DFT results

| Compound | Space group | Case | measured | Method | Remark | Mean atomic volume [Å³ per atom] |
|---|---|---|---|---|---|---|
| ScLuAl2O6 | P2_1/c | at 6 GPa | - | r²SCAN | - | 10.7 |
| γ′-TaCo3 | - | under biaxial strain of -3% in the (111) plane | unstrained TaCo3 (Pm-3m): volume 12.36 Å³/atom (diffraction) | EAM (force field) | - | 11.9 |
| MoW2S9 | Cmmm | at 3 GPa | - | PBEsol | - | 26.2 |
| GeSi2N4 | Pm | +2.4% biaxial strain in the (001) plane | - | PET-OMat-S (machine-learned potential) | - | 11.6 |
| Ga5AlN6 | P3m1 | - | - | PBE | - | 11.7 |
| magnesium tin nitride (MgSnN2) | I-42d | - | - | PET-OMAD-S+D3(BJ) (machine-learned potential) | - | 13.7 |
| Ag6STeI2 | C2 | -2.25% uniaxial deformation along [001] | - | PET-OMAD-S (machine-learned potential) | - | 24.8 |
| Sc5PtSb3 | P63/mcm | - | - | PBE | - | 21.8 |
| Hf2ZrVO8 | Cmmm | -2.4% biaxial strain in the (001) plane | - | r²SCAN | - | 11.5 |
| WMoO6 | P2_1 | - | - | PET-OMAD-S (machine-learned potential) | - | 13.7 |
| Co2Ni2As3P | Pmm2 | at 15 GPa | - | PBEsol | - | 12.2 |
| Hf2CN | P4/mmm | under biaxial strain of -1.6% in the (001) plane | - | PET-MAD-S 1.6 (machine-learned potential) | - | 11.7 |
| trigermanium tetranitride (Ge3N4) | P6_3/m | at 20 GPa | - | PBEsol+D3(BJ) | - | 11.4 |
| β-trisilicon tetranitride | P6_3/m | under biaxial strain of +1% in the (0001) plane | unstrained Si3N4 (P63/m): volume 10.39 Å³/atom (200 K, diffraction) | CHGNet 0.3.0 (machine-learned potential) | - | 10.8 |
| sodium acid fluoride (NaHF2) | R-3m | -1.2% uniaxial deformation along [0001] | unstrained NaHF2 (R-3m): volume 11.98 Å³/atom (diffraction) | PBEsol | - | 12.1 |
| NaHZnP2O7 | P-1 | - | volume 10.75 Å³/atom (diffraction) | PBE | - | 11.3 |
| Sn3Si2GeO12 | P1 | - | - | PBE | - | 16.1 |
| BaSnZr2O6 | Pmm2 | under biaxial strain of -1.2% in the (010) plane | - | PBE | - | 14.9 |
| HfZr3N4 | R-3m | -0.75% uniaxial deformation along [0001] | - | PET-OMat-S (machine-learned potential) | - | 12.0 |
| Bi2TiAlO6 | Fm-3m | at 3 GPa | - | PBEsol | - | 11.2 |
| iron monosilicide (FeSi) | Fm-3m | - | - | MACE-MPA-0 (machine-learned potential) | not the ground state | 12.5 |
| caesium iodide (CsI) | Fm-3m | under biaxial strain of -3% in the (001) plane | unstrained CsI (Pm-3m): volume 47.62 Å³/atom (diffraction) | r²SCAN | - | 55.9 |
| IrSnO4 | Cmmm | under biaxial strain of +1% in the (100) plane | - | MACE-MPA-0 (machine-learned potential) | - | 12.1 |
| Ag3Zn3CdSn | Pmm2 | +1.6% biaxial strain in the (100) plane | - | PBEsol | - | 17.9 |
| AuPdAl4 | Cccm | - | - | PET-OMat-S (machine-learned potential) | - | 17.0 |
| MgHgF4 | Cmmm | +1.6% biaxial strain in the (100) plane | - | PBE | - | 14.7 |
| Ti3Pd | Pm-3m | - | - | PBE | - | 16.5 |
| B2 TiAu | Pm-3m | - | volume 17.23 Å³/atom (diffraction) | PW91 | - | 17.5 |
| B2 NiGa | Pm-3m | - | volume 12.02 Å³/atom (diffraction) | r²SCAN | - | 11.9 |
| Sn7ZnO8 | Pmm2 | under biaxial strain of -1.5% in the (001) plane | - | PET-OMat-S+D3(BJ) (machine-learned potential) | - | 16.8 |
| dirubidium trisulfide (Rb2S3) | Cmc2_1 | - | volume 30.28 Å³/atom (diffraction) | PBE | - | 32.1 |
| copper indium oxide (CuInO2) | P4mm | - | CuInO2 (R-3m): volume 13.60 Å³/atom (diffraction) | PBE+D3(BJ) | - | 12.3 |